Calculated properties

- Fe$_3$CoMn$_2$ (P-3m1, No. 164): PBEsol ΔH$_f$ 0.10 eV/atom
- RhNbAs$_2$ (Pnma, No. 62): MACE-MPA-0 (machine-learned potential) lowest Γ-point phonon frequency excluding acoustic modes (imaginary reported as negative) 57.62 cm^-1
- Al$_4$GaBa$_2$Si$_3$ (P-4m2, No. 115), neutral $\mathrm{V_{Al}}$ (site 3 of 3), 40-site supercell: r2SCAN mean outward relaxation of the nearest neighbours around the defect 0.051 Å, maximum host-atom displacement 0.110 Å
- AlIn$_3$As$_2$Sb$_2$ (P1, No. 1), neutral $\mathrm{V_{Al}}$, 32-site supercell: r2SCAN calculated largest spacing between adjacent energy levels near the Fermi level 0.407 eV, calculated ε(lowest unoccupied) − ε(highest occupied) 0.000 eV
- TiP$_2$S$_6$ (R3, No. 146), two-dimensional crystal, number of layers: 1: HSE06+D3 avg. NN distance r$_{NN}$ 2.067 Å, thickness between the outermost atoms 3.216 Å, unit cell dimension a 6.015 Å
- CuIrO$_4$ (I4$_1$md, No. 109): v2-sregTM density of states N(E) averaged over approximately E$_F$ ± 0.4 eV 0.584 states/eV per atom
- Ni$_3$Pd$_2$Co$_3$ (11-20) surface (R3m, No. 160), 6.4 Å thick film: r2SCAN avg. NN distance r$_{NN}$ 2.406 Å, geometric slab thickness excluding atomic radii 5.534 Å, smallest interatomic separation 2.282 Å
- HfPtS3Se (Pm), sheet, 1 layer: LDA (remark: doubtful) conduction band minimum below the vacuum level 5.45 eV
- CoTa$_2$Ti$_2$ (I4/mmm, No. 139), neutral $\mathrm{Ta_{Co}}$, 25-site supercell, all Δμ = 0 relative to the elemental phases: r2SCAN (remark: doubtful: it includes the strain energy of another functional's geometry) E$_{form}$ 1.64 eV
- Lu$_2$Si$_2$O$_7$ (C2/m, No. 12), $\mathrm{Ta_{Lu}}$, 1 of 6 replaced: rev-vdW-DF2 calculated largest spacing between adjacent energy levels near the Fermi level 3.988 eV, calculated ε(lowest unoccupied) − ε(highest occupied) 0.099 eV [expt.: undoped Lu2Si2O7 (C2/m): optical gap 7.15 eV (10 K, exciton peak in synchrotron VUV luminescence excitation)]
- wolframite-type MgWO4 (P2/c), Ni substituting for Mg, 1 in 8: r2SCAN+rVV10 substitution energy E$_{sub}$ 4.01 eV
- Ag$_2$Nb$_3$ (1 1 0) surface (I4/mmm, No. 139), 7.1 Å thick film: r2SCAN surface energy 1.80 J/m2
- Ba2CuO3 (Immm), Al substituting for Cu, 1 in 5: BEEF-vdW (remark: doubtful: it includes the strain energy of another functional's geometry) substitution energy E$_{sub}$ -3.89 eV
- Pt$_3$ZrCa$_2$Ge$_4$ (P-4m2, No. 115): r2SCAN+SOC density of states N(E) averaged over approximately E$_F$ ± 0.4 eV 0.411 states/eV per atom
- In$_2$Cu$_2$PdPtZr$_2$ (P-4m2, No. 115), neutral $\mathrm{Zr_{Pt}}$, 32-site supercell, all Δμ = 0 relative to the elemental phases: LDA (remark: doubtful: it includes the strain energy of another functional's geometry) E$_{form}$ 2.82 eV
- AlPt$_2$Co$_3$, (110)-oriented film, ~8 Å slab cut parallel to the {110} planes of the tetragonal parent structure: SOGGA work function 4.99 eV